formula	symmetry	case	theory	remark	calculated band-gap energy [eV]	experiment
ordered AlP0.5As0.5	P3m1, No. 156	uniaxial ε_[0001] = -3%, ε⊥ = 0	DFT (PBE)	-	1.63	-
AsP2	P2_1/m, No. 11	at the lattice parameters of SbP2	DFT-LDA	-	0.00	-
mercury(II) sulfide (HgS)	P6_3mc, No. 186	shear strain of +3.38% between the [11-20] and [1-100] directions	DFT (PBEsol)	-	0.00	unstrained HgS (trigonal): band gap 2.0 eV (approximate value)
BaLiLuO6Te	F-43m, No. 216	-	HSE03	-	4.23	-
AlBP2	Cm, No. 8	-	hybrid DFT (HSE06)	-	0.00	-
Au4BrN	P-43m, No. 215	-	hybrid DFT (HSE06)	-	1.85	-
Zr-Zn compound ZrZn	Pm-3m, No. 221	-	DFT (PBEsol)	-	0.00	-
SrTaO3 (strontium tantalum oxide)	Pm-3m, No. 221	at the lattice parameters of SrRuO3	DFT (PBE)	-	0.00	-
Ti-W-Ru compound TiW4Ru5	P4/mmm, No. 123	-	DFT-LDA	-	0.00	-
aluminium nitride (AlN)	Fm-3m, No. 225	shear strain of +2.4% between the [001] and [110] directions	HSE06@PBE	-	5.72	unstrained AlN (wurtzite, P63mc): band gap 6.0 eV (300 K)
BN6Sc4Y	P4mm, No. 99	-	DFT (r2SCAN)	-	0.00	-
BiTaO4	Cmmm	-	GW (G0W0@PBE)	-	2.65	BiTaO4 (phase not stated): band gap 2.7 eV
ordered Sn0.25Si0.75	P-4m2, No. 115	(001)-plane biaxial strain: -1.5%	DFT (r2SCAN)	-	0.20	-
In2GaAlSb4	P-4m2	+2% uniaxial strain along [001]	DFT (PBEsol)	-	0.00	-
hexagonal gallium monosulfide	-	(0001)-plane biaxial strain: -1%	HSE06@PBE	-	2.33	unstrained GaS (P63/mmc): band gap 2.5 eV
epsilon-iron monosilicide	P2_13, No. 198	(111)-plane biaxial strain: +1%	GW (G0W0@PBE)	doubtful: the step to a band edge, which was taken from another method's bands, may not hold here	0.17	unstrained FeSi (B20 cubic chiral, P213): band gap 0.06 eV (single crystal, electrical resistivity)
6H-carborundum	P6_3mc, No. 186	[11-20] axis strained uniaxially by -0.5%	DFT (PBE)	-	1.97	unstrained SiC (6H, P63mc): band gap 3.05 eV
In2AlGaO6	R3	+0.8% biaxial strain in the (0001) plane	DFT (PBEsol)	-	1.96	-
CuNi4GaSe8	F-43m	-1.5% biaxial strain in the (110) plane	DFT (r2SCAN)	-	0.00	-
ordered Ge0.75Si0.25	R3m, No. 160	-	hybrid DFT (HSE06)	-	1.02	-
magnesium monoxide (MgO)	-	(111)-plane biaxial strain: -1.5%	GW (G0W0@PBE)	-	7.46	unstrained MgO (rocksalt, Fm-3m): band gap 7.5 eV (direct)
MoFeIr2B2 (molybdenum iron iridium boride)	Pmn2_1, No. 31	(010)-plane biaxial strain: +2%	LAK	-	0.00	-
chalcopyrite LiInTe2	I-42d	-	PBE+D3(BJ)	-	1.39	band gap 1.5 eV (tetragonal, direct)
HfSi2O6	C222	-	HSEsol	-	6.55	-